First-principles data

Q: What does PET-OMAD-S (machine-learned potential) give for Sn3O4 (space group Pbam, no. 55)?
A: The volume is 15 Å³ per atom.

Q: What does PET-OMat-S (machine-learned potential) give for Sc2Cu2Zn3 (space group C2/m, no. 12)?
A: The modulus of rigidity (Hill average) is 37.77 GPa, the Hill-averaged Young's modulus is 99.20 GPa, the Poisson's ratio νH in the Hill approximation is 0.313, the longitudinal sound velocity vl (polycrystalline) is 4.784 km/s, the transverse sound velocity vt of the polycrystalline aggregate is 2.495 km/s and the Debye temperature ΘD from the average sound velocity is 328.8 K.

Task: estimate the HSE06 result for YTaN2 (space group Pnma, no. 62).
Answer: calculated band gap 0.0 eV

Q: What does PET-OMAD-S (machine-learned potential) give for La2Y3GaSe4 (space group Cm, no. 8)?
A: The ΔEf is -1.6 eV/atom.

Q: What does LDA give for a Ru substitutional on Rh (Ru_Rh) in MnRhP (space group P31m, no. 157) (1 in 9) (remark: doubtful: it includes the strain energy of another functional's geometry)?
A: The energy of substitution is 0.5 eV.

Q: What does r2SCAN+rVV10 give for neutral antisite Ag on the Al sublattice (Ag_Al) (site 3 of 6) in NiAgCu2Al6 (space group Cm, no. 8) (30-atom cell, from the pure elements)?
A: The E_form is 0.2 eV.

Task: estimate the r2SCAN result for a (11-20)-oriented surface of InGa4PAs4 (space group R3m, no. 160) (4.0 Å film).
Answer: electron affinity χ 3.6 eV

Q: What does MACE-MPA-0 (machine-learned potential) give for SrAu2In (space group P63/mmc)?
A: The lowest zone-center optical phonon frequency (negative if imaginary) is 39.40 cm-1.

Task: estimate the HISS result for a neutral vacancy on the C sublattice (V_C) (site 4 of 4) in Nb3Mo3Al2C4 (space group P3m1, no. 156) (48-atom cell).
Answer: near-Fermi-level density of states (DOS, window half-width ≈ 0.4 eV) 0.368 states/eV per atom

Q: What does PBEsol give for Ta4CdRh11 (space group Ama2, no. 40) (far pair) (remark: doubtful)?
A: The pair binding energy (negative = bound) is 0.051 eV.

Task: estimate the LDA result for a Co substitutional on Al (Co_Al) (site 3 of 3) in FeAl6 (space group Cmcm, no. 63) (1 in 24).
Answer: near-Fermi-level density of states (DOS, window half-width ≈ 0.4 eV) 0.366 states/eV per atom

Experimentally, Li2CdGeS4 (Pmn21) has a band gap of 3.1 eV (powder, diffuse reflectance).
Task: estimate the HSEsol result for wurtz-stannite Li2CdGeS4.
Answer: calculated smallest valence-to-conduction band gap at the same k-point 3.367 eV